First-principles data

According to MACE-MPA-0+D3(BJ) (machine-learned potential), MgCdZn2S4 (Pm) has a mean atomic volume of 22 Å^3/atom.
At the LDA level, rock-salt VN (Fm-3m) shows a mean atomic volume of 8 Å^3/atom. In experiments on it, the volume is 8.77 Å³/atom (diffraction).
At the PBEsol level, SrRuO3 (Imma) (+3% biaxial strain in the (001) plane) shows an average DOS within approximately ±0.2 eV of the Fermi level of 0.469 states/eV per atom, a spin polarization around the Fermi energy of -33.23 %, a max. atomic spin moment m<sub>s</sub> of 0.963 μB, a strain-induced change in total energy of 17.13 meV per atom and a half-trace of the in-plane stress tensor (compression negative) of 7.536 GPa. Experiment gives unstrained SrRuO3 (Pnma) an ordered moment of 1.4 μB (for Ru, neutron powder diffraction).
At the SevenNet-0 (machine-learned potential) level, MgCdZnO<sub>3</sub> (No. 156) (-1% isotropic strain within the (11-20) plane) shows a mean atomic volume of 11 Å^3/atom.
At the PBE+D3(BJ) level, alpha-SnO (P4/nmm) (-1.6% biaxial strain in the (001) plane) shows an average DOS within approximately ±0.2 eV of the Fermi level of 0.059 states/eV per atom, a strain-induced change in total energy of 5.237 meV per atom and a half-trace of the in-plane stress tensor (compression negative) of -2.808 GPa.
According to PBEsol, ZrMoN<sub>2</sub> (No. 164) (+1.5% isotropic strain within the (11-20) plane) has a unit cell dimension a of 2.961 angstrom, a c of 5.894 angstrom, a density of 8.090 g cm⁻³, an avg. NN distance r<sub>NN</sub> of 2.219 angstrom, a smallest first-neighbour distance of molybdenum of 2.190 angstrom and a d<sub>max</sub> from Mo to its first coordination shell of 2.195 angstrom.
At the PBE level, a 2D slab of BiSb<sub>5</sub>Te<sub>9</sub> (uniaxial strain ε<sub>yy</sub> = -2%, y in-plane and ⊥ shortest lattice vector) shows a unit cell dimension a of 4.352 angstrom, a b of 22.09 angstrom, an avg. NN distance r<sub>NN</sub> of 3.039 angstrom, a thickness t measured between outermost atomic centres of 7.551 angstrom, a smallest first-neighbour distance of antimony of 2.978 angstrom and a d<sub>max</sub> from Sb to its first coordination shell of 3.223 angstrom.
At the HSE06@PBE level, rock-salt LiCl (Fm-3m) shows a computed energy band gap of 7.8 eV. When it is measured, the band gap is 9.4 eV (rock salt, mostly low-temperature values).
According to SevenNet-0 (machine-learned potential), K<sub>2</sub>TaSbO<sub>6</sub> (No. 225) has a compression modulus of 151 GPa.
At the PET-OMat-S (machine-learned potential) level, TaNbN<sub>2</sub> (No. 43) shows a shear sound speed (polycrystalline) of 4.404 km s⁻¹ and an elastic-constant Debye temperature T<sub>D</sub> of 652.3 K.
According to PET-OMAD-S (machine-learned potential), Bi<sub>2</sub>O<sub>2</sub>Se (No. 139) ([001] axis strained by -4.5%, remaining dimensions unchanged) has a min. optical phonon freq. at Γ (imag. as negative) of 69.88 1/cm.
According to Stillinger-Weber (force field), Cd<sub>3</sub>HgS<sub>4</sub> (No. 156) ([11-20] axis strained by +2%, remaining dimensions unchanged) has a strain-induced change in total energy of 3.483 meV per atom and a uniaxial tensile stress (negative in compression) of 2.199 GPa.
At the HSE06+D4 level, InSb (No. 71) shows a computed energy band gap of 0.0 eV. In experiments on InSb (cubic, F-43m), the band gap is 0.18 eV (300 K).
According to PBE, Ga (I-43d) (-1.5% uniaxial strain along [110]) has a mean atomic volume of 19 Å^3/atom. Experiment gives unstrained Ga (Cmcm) a volume of 18.68 Å³/atom (257 K, diffraction).
At the PBE level, NiAuIn<sub>2</sub> (No. 10) (+1.5% isotropic strain within the (100) plane) shows a computed energy band gap of 0.0 eV.
According to r2SCAN+D3(BJ), InGa3S4 (P3m1) (+2% biaxial strain in the (0001) plane) has an out-of-plane strain ε<sub>⊥</sub> for the (0001) orientation of -1.213 %.
According to PBEsol, Cu<sub>2</sub>Ga<sub>2</sub>S<sub>3</sub>Se (No. 5) has a min. optical phonon freq. at Γ (imag. as negative) of 72.48 1/cm.
At the LDA level, Pd2InBi (Pmn21) shows an average DOS within approximately ±0.2 eV of the Fermi level of 0.439 states/eV per atom.
At the HSE06@PBE level, Al4Sb3P (P-43m) shows a computed energy band gap of 1.5 eV.
According to PET-OMat-S (machine-learned potential), Co<sub>5</sub>Ru<sub>3</sub> (No. 187) (remark: without LO-TO splitting) has a highest-frequency Γ mode without LO–TO splitting of 265 1/cm.
At the r²SCAN level, SrCaTi<sub>2</sub>O<sub>6</sub> (No. 123) shows a mean atomic volume of 12 Å^3/atom.
At the r²SCAN level, Pt<sub>3</sub>Zn<sub>7</sub> (No. 229) shows an average DOS within approximately ±0.4 eV of the Fermi level of 0.346 states/eV per atom.
At the LDA (VWN) level, TiVSi<sub>4</sub> (No. 22) shows a computed energy band gap of 0.0 eV.
At the HSE06 level, Ge<sub>2</sub>SnSiO<sub>8</sub> (No. 47) shows a computed energy band gap of 3.5 eV.